First-principles data

Within r²SCAN, AgF (P63/mmc) (-2.4% biaxial strain in the (0001) plane) is found to have a calculated E$_{g}$ of 0.3 eV. When unstrained AgF (Fm-3m) is measured, the band gap is 2.8 eV (4.8 K).
Within r²SCAN, Be$_{2}$Cd$_{3}$STe$_{4}$ (Imm2, #44) (at 4 gigapascals) is found to have a calculated E$_{g}$ of 1.6 eV.
Al$_{2}$Ru (Fddd, #70) (-0.5% (100) biaxial strain) was studied in HSE, where its calculated E$_{g}$ equals 0.6 eV. Measurements on unstrained Al2Ru (Fddd) find a band gap of 0.3 eV (polycrystal, 95% dense, Arrhenius fit of resistivity above 500 K).
STi$_{2}$ (P6$_{3}$/mmc, #194) was studied in rev-vdW-DF2, where its calculated E$_{g}$ equals 0.0 eV. Measurements on STi2 (Pnnm) find a band gap of 0 eV (metallic, no gap).
rock-salt scandium monoselenide (Fm-3m, #225) (-1% (001) biaxial strain) was studied in r²SCAN, where its calculated E$_{g}$ equals 0.0 eV.
Mg$_{2}$O$_{4}$Pb (Fd-3m, #227) was studied in PBEsol+U, where its calculated E$_{g}$ equals 0.6 eV.
CdMg$_{5}$O$_{6}$ (P-6m2, #187) was studied in PBE0-1/3, where its calculated E$_{g}$ equals 4.7 eV.
Within DD-RSH-CAM, S (sulphur) (C222$_{1}$, #20) ((001) biaxial strain, ε$_{∥}$ = +1.5%, ε$_{⊥}$ = 0) (remark: doubtful: the k-points may have missed a band edge, or a crossing of bands) is found to have a calculated E$_{g}$ of 3.7 eV. Experimentally, unstrained S (Fddd) has a band gap of 2.5 eV.
Within DD-r2SCANH, MnGa$_{2}$S$_{4}$ (manganese thiogallate) (I-4, #82) (+3% (001) biaxial strain) is found to have a calculated E$_{g}$ of 3.6 eV. In the lab, unstrained MnGa2S4 (I-4) shows a band gap of 3.75 eV (single crystal, along c, spectroscopic ellipsometry).
Within HSE, B$_{2}$Fe$_{3}$Ni (Fmm2, #42) is found to have a calculated E$_{g}$ of 0.0 eV.
Within HSE, Rb2HfIBr5 (I4mm) is found to have a calculated E$_{g}$ of 3.8 eV.
Within DD-RSH-CAM, Na2BeGeSe3S (P1) is found to have a calculated E$_{g}$ of 3.8 eV.
M'-yttrium tantalate (+2% (100) biaxial strain) was studied in CAM-B3LYP, where its calculated E$_{g}$ equals 8.9 eV. Experimentally, YTaO4 (P2/c) has an optical gap of 5.1 eV (at an unstated temperature, from absorption and luminescence, on a powder).
Within HSE, TaAg2In (F-43m) is found to have a calculated E$_{g}$ of 0.0 eV.
Within HSE, C$_{6}$GeSi$_{3}$ (Cm, #8) (-1.5% (100) biaxial strain) is found to have a calculated E$_{g}$ of 1.5 eV.
Within GGA-PBEsol, CdIn$_{2}$MgPt$_{2}$ (P-4m2, #115) ((001) biaxial strain, ε$_{∥}$ = +2%, ε$_{⊥}$ = 0) is found to have a calculated E$_{g}$ of 0.0 eV.